At the r²SCAN+rVV10 level, VCoGa2 [Fm-3m] shows a shear elastic modulus of 74 GPa and a Young's modulus E of 193 GPa.

According to PBEsol, at the ground state's structure, Rb3GdSc2O6 [P63/mcm] has an estimated energy of the trivalent cerium 5d state below the bottom of the conduction band of 0.36 eV.

According to r2SCAN, Ir2BeSi [Fm-3m] has a magnetic moment of 0.00 μB/atom.

At the r2SCAN level, the (10-11) surface of Ga3O3(PO4) [R3m] (remark: may be polar) shows a γ_surf of 1.63 J m⁻².

According to r2SCAN, the (11-20) surface plane of ordered CdTe0.5Se0.5 [R3m] has an ionisation energy of 5.64 eV.

According to r2SCAN, SiC [Pm] has a magnetic moment of 0.00 μB/atom.

At the r2SCAN level, Na2MgAl10O16F2 [P3m1] shows a formation energy with respect to competing phases of 31 meV per atom.

At the r2SCAN level, CaBe2N2 [I4/mcm] shows an E_form of -1.27 eV/atom.

According to r2SCAN, Os2MnSi [Fm-3m] has a bulk modulus B of 299 GPa.

At the r2SCAN level, CrPt4Ga2 [Pnma] shows a largest atom-resolved magnetic moment of 3.16 μB, a magnetization of 0.00 T, a magnitude of the spin polarisation P at the Fermi energy of 0.00 % and a magnetic energy difference ΔE = E_other − EFM (lowest-energy other order) of -212 meV per magnetic atom.

According to an optimally tuned hybrid with spin-orbit coupling, YCu2ScS4 [P2/m] has a calculated band gap of 2.36 eV.

At the r2SCAN level, Th2As3S [P2_1/m] shows a shear elastic modulus of 56 GPa and a Young's modulus E of 142 GPa.

According to r2SCAN, Cu2FeS3 [Pnma] has a largest atom-resolved magnetic moment of 3.32 μB, a magnetization of 0.00 T, a magnitude of the spin polarisation P at the Fermi energy of 0.00 % and a magnetic energy difference ΔE = E_other − EFM (lowest-energy other order) of -62 meV per magnetic atom.

According to r2SCAN, the (20-7) surface plane of La2Y5Hf6N15 [C2/m] has a γ_surf of 1.76 J m⁻².

At the r²SCAN+rVV10 level, EuIn31As31S [R3m] (remark: the magnetic order is undecided) shows a magnetic moment of 0.11 μB/atom.

At the r2SCAN level, Ti8Ga2C4Bi3 [R3] shows an E_form of -0.70 eV/atom.

At the r2SCAN level, the (10-10) surface plane of Mg(OH)Br [P3m1] shows a γ_surf of 0.16 J m⁻².

At the r²SCAN+rVV10 level, In10Ga4Se21 [P31c] shows a shear elastic modulus of 8 GPa and a Young's modulus E of 23 GPa.

According to PBEsol ΔSCF, scaled to measurement, Y2BeB2O7 [P-421m] has an estimated lowest 4f→5d absorption energy of Ce³⁺ of 3.21 eV.

At the r2SCAN level, YHfN2 [I4_1/amd] shows a density ρ of 9.50 g/cm³, a formation energy with respect to competing phases of 68 meV per atom, an atomisation energy per atom of 6.93 eV/atom and a total density of states (TDOS) at EF of 0.22 per eV per atom.

At the r2SCAN level, ThN2 [C2/m] shows an E_form of -1.41 eV/atom.

At the HSE06 level, TlYO3 [Ibca] shows a magnetic moment of 0.00 μB/atom.

At the r²SCANh level, TlZn7Sc15HfO32 [Cm] shows a density ρ of 4.92 g/cm³ and a formation energy with respect to competing phases of 75 meV per atom.

According to r2SCAN, the (311) surface of Tb5ZrN6 [C2/m] has a vacuum work function of 2.06 eV.